{"compound": "ordered RbZn0.5Cd0.5As", "space_group": "P-4m2", "method": "PET-OMat-S (machine-learned potential)", "single-crystal elastic constant C44 [GPa]": 8.27, "VRH Poisson's ratio": 0.261, "polycrystalline longitudinal elastic wave velocity v_l [km/s]": 2.753, "polycrystalline transverse sound velocity [km/s]": 1.565, "Debye temperature from elastic constants [K]": 168.2}
{"compound": "ordered Sc0.5In0.5N", "space_group": "P3m1", "system": "-1.2% uniaxial strain along [0001]", "method": "r2SCAN", "calculated band gap [eV]": 1.2}
{"compound": "Ca2ZnNSb", "space_group": "P21/m", "system": "-0.5% biaxial strain in the (100) plane", "method": "optB88-vdW", "volume [Å³/atom]": 22}
{"compound": "CaCuCl4", "space_group": "I4/mcm", "method": "AM05", "remark": "doubtful", "enthalpy of formation [eV per atom]": -1.4}
{"compound": "Ag5Au3", "space_group": "Amm2", "method": "r2SCAN", "volume [Å³/atom]": 17}
{"compound": "Ba2Ni2Sn", "space_group": "C2/c", "method": "PBEsol", "enthalpy of formation [eV per atom]": -0.2}
{"compound": "NaTaS3", "space_group": "Pnma", "system": "at 3 GPa", "method": "PBEsol", "crystallographic density D_x [g/cm3]": 5.231, "average nearest-neighbour interatomic distance [Å]": 2.422, "average S-site bond length (first coordination sphere) [Å]": 2.541}
{"compound": "Pd2Pt2Al", "space_group": "I4/mmm", "system": "+3% uniaxial strain along [100]", "method": "MACE-MPA-0 (machine-learned potential)", "volume [Å³/atom]": 15}
{"compound": "Sc2Zn5Ga", "space_group": "Amm2", "method": "MACE-MPA-0 (machine-learned potential)", "remark": "without LO-TO splitting", "highest phonon wavenumber at q = 0 (without LO–TO splitting) [cm-1]": 202}
{"compound": "CoRh3Sb4S4", "space_group": "R3", "method": "PET-OMat-S (machine-learned potential)", "single-crystal elastic constant C44 [GPa]": 81.90, "VRH Poisson's ratio": 0.253, "polycrystalline longitudinal elastic wave velocity v_l [km/s]": 5.381, "polycrystalline transverse sound velocity [km/s]": 3.096, "Debye temperature from elastic constants [K]": 388.6}
{"compound": "Ir2SnB2", "space_group": "I4/mmm", "method": "r2SCAN", "volume [Å³/atom]": 13}
{"compound": "FeSbO4", "space_group": "I41/a", "system": "at 6 GPa", "method": "TASK", "total magnetic moment per atom [μB/atom]": 0.8}
{"compound": "O3-NaCoO2", "space_group": "R-3m", "system": "+1% uniaxial strain along [1-100]", "method": "PBEsol", "average strain perpendicular to the loading direction [%]": -0.248}
{"compound": "α-MnSO4", "system": "-3.6% biaxial strain in the (001) plane", "method": "PBEsol", "volume [Å³/atom]": 12, "experiment": "unstrained MnSO4 (Cmcm): volume = 12.09 Å³/atom (diffraction)"}
{"compound": "cubic double perovskite Ba2LuBiO6", "method": "SCAN", "relative energy E_rel (reference: R-3 structure) [meV/atom]": 3.76}
{"compound": "C8H7BrO2Ru", "space_group": "P-1", "method": "r2SCAN+rVV10", "remark": "doubtful", "average electron effective mass [mₑ]": 2.48}
{"compound": "ordered In0.5Ga0.5As0.75Sb0.25", "space_group": "Fmm2", "method": "r2SCAN+D3(BJ)", "remark": "doubtful: it includes the strain energy of another functional's geometry", "enthalpy of formation [eV per atom]": -0.3}
{"compound": "BeCd5Te6", "space_group": "P3m1", "method": "r2SCAN", "volume [Å³/atom]": 33}
{"compound": "Li3NbO4", "space_group": "P2/c", "method": "HSE06", "volume [Å³/atom]": 9, "experiment": "Li3NbO4 (C2/m): volume = 9.48 Å³/atom (300 K, diffraction)"}
{"compound": "MgZnS2", "space_group": "P3m1", "method": "HSE06", "enthalpy of formation [eV per atom]": -1.2}
{"compound": "Pt3Au7", "space_group": "Amm2", "method": "PBEsol", "enthalpy of formation [eV per atom]": 0.0}
{"compound": "RuVCoGa", "space_group": "F-43m", "method": "MACE-MPA-0 (machine-learned potential)", "lowest ω_opt(Γ) (< 0 if imaginary) [cm-1]": 197.0}
{"compound": "InF", "space_group": "Fm-3m", "method": "r2SCAN", "calculated band gap [eV]": 1.1}
{"compound": "CaPtAl2", "space_group": "Cmcm", "method": "HSE06", "enthalpy of formation [eV per atom]": -0.9}